Relaxed structures from a DFT study of Li on Hf's site in HfO2 (P42/nmc)

They can include metastable forms and reference structures, such as a clean host or a free molecule. Learned potentials proposed many of the starting structures, and made any amorphous part.

A periodic cell (Hf19LiO40, charge +1), relaxed in HSE06 with forces of up to 0.16 eV/Å left:
60
Lattice="3.5764 7.1528 -5.2019 3.5764 7.1528 5.2019 7.1528 -3.5764 -5.2019" pbc="T T T"
O 9.799 2.486 -8.06
O 8.033 4.327 -7.553
Hf 6.25 4.471 -6.584
Hf 9.844 4.59 -6.447
O 6.225 6.188 -5.467
O 9.878 2.72 -5.446
O 9.757 6.392 -5.389
O 13.375 9.899 -5.388
O 6.309 2.872 -5.314
O 4.251 4.393 -4.98
O 8.16 4.48 -4.96
O 11.799 7.985 -4.975
O 8.013 0.966 -4.896
O 7.789 8.093 -4.786
Hf 7.827 6.223 -4.017
Hf 8.133 9.965 -4.034
Hf 8.137 2.766 -3.853
Hf 4.398 6.262 -3.885
Hf 11.599 9.817 -3.869
Hf 7.947 -0.983 -3.843
Hf 4.624 2.714 -3.765
Hf 11.535 6.308 -3.845
O 6.169 6.094 -2.862
O 6.353 9.717 -2.934
O 6.146 -0.818 -2.791
O 6.401 2.61 -2.774
O 9.894 2.657 -2.798
O 9.71 6.131 -2.779
O 9.736 9.703 -2.737
O 4.279 8.044 -2.506
O 8.109 11.669 -2.47
O 8.129 0.744 -2.353
O 8.782 7.162 -2.403
O 4.483 4.325 -2.307
O 8.056 4.407 -2.311
O 11.568 7.936 -2.315
O 4.482 1.074 -2.21
O 6.486 9.653 -1.5
Hf 6.352 0.919 -1.357
Hf 2.659 0.926 -1.267
Hf 2.686 4.552 -1.306
Hf 6.284 4.598 -1.259
Hf 6.334 11.769 -1.341
Hf 9.822 4.474 -1.224
Li 5.793 7.853 -1.23
Hf 9.96 8.207 -0.986
O 2.639 2.763 -0.305
O 6.281 2.655 -0.16
O 9.928 6.239 -0.164
O 6.262 6.301 -0.153
O 0.959 0.854 0.21
O 4.491 4.552 0.191
O 4.372 8.179 0.236
O 8.027 4.495 0.287
O 8.255 8.137 0.306
Hf 7.981 6.346 1.214
Hf 4.552 6.382 1.238
O 6.248 9.749 2.016
O 6.301 6.372 2.402
O 4.41 8.13 2.848

A periodic cell (Hf19LiO40, charge +3, net moment 2 μB), relaxed in DD-RSH-CAM with forces of up to 0.17 eV/Å left:
60
Lattice="3.5764 7.1528 -5.2019 3.5764 7.1528 5.2019 7.1528 -3.5764 -5.2019" pbc="T T T"
O 9.854 2.846 -7.979
O 9.918 6.107 -7.925
O 7.944 4.494 -7.617
Hf 6.248 4.388 -6.503
Hf 9.628 4.488 -6.519
Hf 9.901 7.905 -6.334
O 5.991 6.175 -5.566
O 6.238 2.694 -5.385
O 10.22 2.908 -5.372
O 13.333 9.905 -5.434
O 10.055 6.12 -5.25
O 7.997 7.878 -5.065
O 8.049 4.482 -5.031
O 8.277 1.065 -4.911
O 11.657 8.091 -4.882
O 4.375 8.038 -4.657
Hf 4.398 6.077 -4.025
Hf 8.024 9.653 -3.957
Hf 8.152 -0.763 -3.947
Hf 11.613 9.954 -3.937
Hf 4.534 2.593 -3.846
Hf 8.01 2.755 -3.814
Hf 8.004 6.235 -3.778
Hf 11.56 6.48 -3.607
O 2.688 2.402 -3.01
O 6.331 10.14 -2.957
O 6.177 6.069 -2.92
O 9.785 2.565 -2.813
O 6.262 2.823 -2.825
O 9.808 9.811 -2.827
O 9.773 6.303 -2.664
O 8.039 8.023 -2.531
O 4.632 0.865 -2.369
O 7.927 0.911 -2.352
O 4.363 4.393 -2.382
O 8.099 4.47 -2.342
O 11.674 8.018 -2.279
O 8.116 11.789 -2.335
O 4.664 8.352 -1.825
Li 6.687 7.484 -1.493
Hf 2.731 0.841 -1.443
Hf 6.217 4.374 -1.37
Hf 6.221 11.721 -1.446
Hf 9.676 8.101 -1.333
Hf 9.856 4.571 -1.188
Hf 2.753 4.592 -1.124
O 5.192 8.52 -0.635
O 2.6 2.616 -0.36
O 5.704 9.672 -0.386
O 5.921 6.235 -0.303
O 6.269 2.615 -0.228
O 9.945 6.367 -0.138
O 7.922 4.627 0.211
O 8.077 8.034 0.186
O 7.674 11.4 0.183
O 4.402 4.346 0.268
Hf 4.473 6.077 1.421
Hf 8.229 6.354 1.358
O 6.339 6.432 2.169
O 4.376 8.011 2.805

A periodic cell (Hf19LiO40, charge +1), relaxed in DD-RSH-CAM with forces of up to 0.11 eV/Å left:
60
Lattice="3.5764 7.1528 -5.2019 3.5764 7.1528 5.2019 7.1528 -3.5764 -5.2019" pbc="T T T"
O 9.794 2.473 -8.073
O 8.036 4.34 -7.55
Hf 6.257 4.464 -6.582
Hf 9.836 4.593 -6.433
O 9.872 2.718 -5.457
O 6.237 6.184 -5.469
O 9.751 6.401 -5.392
O 13.385 9.899 -5.395
O 6.31 2.868 -5.317
O 4.259 4.393 -4.983
O 11.789 7.992 -4.974
O 8.013 0.957 -4.891
O 8.162 4.479 -4.948
O 7.779 8.093 -4.767
Hf 7.831 6.223 -4.011
Hf 8.13 9.966 -4.034
Hf 4.397 6.265 -3.879
Hf 11.599 9.821 -3.868
Hf 7.941 -0.988 -3.844
Hf 4.616 2.71 -3.768
Hf 8.136 2.758 -3.85
Hf 11.539 6.315 -3.837
O 6.176 6.079 -2.872
O 6.342 9.743 -2.938
O 6.154 -0.807 -2.794
O 6.391 2.613 -2.779
O 9.902 2.656 -2.804
O 9.706 6.126 -2.785
O 9.739 9.71 -2.744
O 4.266 8.042 -2.501
O 8.113 11.665 -2.46
O 8.127 0.766 -2.355
O 8.796 7.154 -2.406
O 4.481 4.319 -2.307
O 8.06 4.396 -2.298
O 11.565 7.925 -2.304
O 4.48 1.083 -2.2
O 6.465 9.663 -1.516
Hf 6.351 0.924 -1.365
Hf 2.662 0.921 -1.257
Hf 2.689 4.55 -1.311
Hf 6.283 4.596 -1.261
Hf 6.334 11.773 -1.349
Hf 9.829 4.476 -1.232
Li 5.771 7.867 -1.22
Hf 9.966 8.199 -0.98
O 2.641 2.762 -0.318
O 6.27 2.654 -0.162
O 9.932 6.232 -0.167
O 6.265 6.3 -0.154
O 0.967 0.85 0.218
O 4.49 4.553 0.193
O 4.361 8.179 0.246
O 8.026 4.494 0.29
O 8.271 8.129 0.32
Hf 7.985 6.339 1.217
Hf 4.557 6.379 1.236
O 6.248 9.759 1.996
O 6.303 6.371 2.396
O 4.42 8.136 2.854
